With r2SCAN+rVV10, we obtain for Li2BiTaO6 (R-3) a net magnetic moment of 0.00 μB per atom. Calculations on LiHoGe2Te4 (Pbam) with r2SCAN+rVV10 yield a formation energy of -0.77 eV per atom. With r2SCAN meta-GGA, we obtain for CrRe$_{2}$N$_{2}$ (No. 57) a density of 14.31 g/cm³, an energy above competing phases of 124 meV/atom, a cohesive energy of 5.91 eV/atom and a states at Fermi level of 0.29 per eV per atom. Calculations on Er$_{3}$Zr$_{3}$RuPd$_{2}$ (No. 189) with r2SCAN meta-GGA yield a volume of 22.1 Å³ per atom. Experiment gives CuSbS2 (Pnma) a smallest direct gap of 1.45 eV (powder, diffuse reflectance) and a band gap of 1.5 eV (approximate). With HSE06 hybrid DFT, we obtain for chalcostibite CuSbS2 (Pnma) a computed least direct gap of 1.66 eV and a computed band gap with spin-orbit coupling of 1.60 eV. Calculations on Ba$_{8}$Sb$_{5}$I (No. 82) with r2SCAN+rVV10 yield a volume of 41.1 Å³ per atom. With r2SCAN meta-GGA, we obtain for the (001) surface of Rb6Cu3MnTa2Se4S8 (Fddd) an ionization potential of 4.40 eV. With r2SCAN meta-GGA, we obtain for the (0001) surface plane of ScNiAl (No. 189) (no spin) a surface energy of 1.75 J/m². Calculations on the (10-10) surface plane of La$_{3}$CSb (No. 194) with r2SCAN meta-GGA yield a work function of 2.98 eV. Calculations on La$_{3}$GdW$_{6}$O$_{23}$F (No. 1) with r2SCAN meta-GGA yield a bulk modulus of 59 GPa. Calculations on NaTeOF$_{5}$ (No. 1) with derived from HSE06, and from the study of self-trapping (r2SCAN+rVV10, with the carrier's self-interaction removed), with any spin-orbit correction yield a computed band gap, with any spin-orbit shift, less the depth of the self-trapped hole's level of 1.92 eV. Calculations on Ba3IrO6 (P21/c) with HSE06 hybrid DFT yield a computed least direct gap of 2.06 eV. Calculations on Sr$_{7}$HgTe$_{7}$ (No. 129) with r2SCAN meta-GGA yield a net magnetic moment of 0.00 μB per atom. Calculations on ZnGaSbTe (No. 160) with r2SCAN+rVV10 yield a volume of 28.3 Å³ per atom. With r2SCAN+rVV10, we obtain for NiPdSb2 (P-3m1) a volume of 18.7 Å³ per atom. Calculations on KTi4Mo2N7 (P-3m1) with r2SCAN meta-GGA yield a net magnetic moment of 0.00 μB per atom. With r2SCAN+U, we obtain for SrCu$_{7}$W$_{8}$O$_{32}$ (No. 5) a volume of 11.3 Å³ per atom. Experiment gives SnO2 (P42/mnm) a density of 6.95 g/cm³ (298 K) and a cohesive energy of 1381.1 kJ/mol (standard enthalpy of atomisation at 298 K). With r2SCAN+rVV10, we obtain for SnO$_{2}$ (No. 62) a density of 6.51 g/cm³ and a cohesive energy of 4.90 eV/atom. Calculations on Cs$_{8}$H$_{3}$S (No. 166) with r2SCAN meta-GGA yield a formation energy of -0.40 eV per atom. Calculations on La2CuCoO6 (P21/c) with r2SCAN meta-GGA yield a shear modulus of 56 GPa and a Young's modulus of 152 GPa. Calculations on pyrochlore Lu$_{2}$Sn$_{2}$O$_{7}$ with HSE06 hybrid DFT yield a formation energy of -2.61 eV per atom. With r2SCAN meta-GGA, we obtain for Sc$_{4}$Ag$_{3}$Ga (No. 123) a density of 6.05 g/cm³, an energy above competing phases of 10 meV/atom, a cohesive energy of 3.82 eV/atom and a states at Fermi level of 0.59 per eV per atom. Calculations on Ba$_{2}$ZnNiO$_{5}$ (No. 38) with r2SCAN+U (remark: the crystal is unstable) yield an energy to give off O2 of 0.86 eV per molecule. Calculations on TcPt$_{4}$ (No. 166) (no spin) with r2SCAN meta-GGA yield a volume of 15.0 Å³ per atom. With r2SCAN meta-GGA, we obtain for the (11-1) surface plane of Hf$_{2}$ON$_{2}$ (No. 15) a surface energy of 1.65 J/m². Calculations on the (104) surface plane of alpha-PdSn$_{2}$ with r2SCAN meta-GGA yield a surface energy of 0.65 J/m². With r2SCAN meta-GGA, we obtain for the (10-1) surface plane of CeGe7O16 (C2) a surface energy of 1.01 J/m². With r2SCANh, we obtain for BiNb3O10 (P-1) a volume of 12.2 Å³ per atom. Calculations on the (001) surface plane of Mn$_{3}$Nb$_{7}$O$_{14}$ (No. 63) with r2SCAN meta-GGA yield a work function of 3.20 eV. With r2SCAN meta-GGA, we obtain for the (001) surface plane of TaNb$_{2}$Au (No. 129) (remark: on (001), O next to Au, H to Au and Ta) an energy of H2O's fragments side by side in r2SCAN of 0.24 eV. With r2SCAN meta-GGA, we obtain for the (100) surface plane of Ir$_{2}$CuGa$_{3}$ (No. 5) a work function of 4.77 eV. With r2SCAN meta-GGA, we obtain for PdCu$_{3}$In$_{2}$ (No. 164) a formation energy of -0.14 eV per atom.